Calculated properties

revPBE run on BaCuTeF (P4/nmm) finished: volume per atom = 24 Å^3/atom
OFR2 run on B2 cobalt monoaluminide (Pm-3m) finished: lattice parameter a = 2.819 Å; vs lab value: a = 2.86 Å (CsCl type)
vdW-DF3-opt2 run on wolfram finished: stiffness matrix element C33 = 538 GPa, stiffness matrix element C44 = 147 GPa, stiffness matrix element C66 = 147 GPa; vs lab value: C44 = 161 GPa (cubic, single crystal, 298 K, adiabatic)
HSE06 with spin-orbit coupling run on CsCl-type thallium monobromide (Pm-3m), using the r2SCAN-rVV10 relaxed structure finished: calculated minimum direct band gap = 2.25 eV; vs lab value: smallest direct gap = 3.05 eV (optical)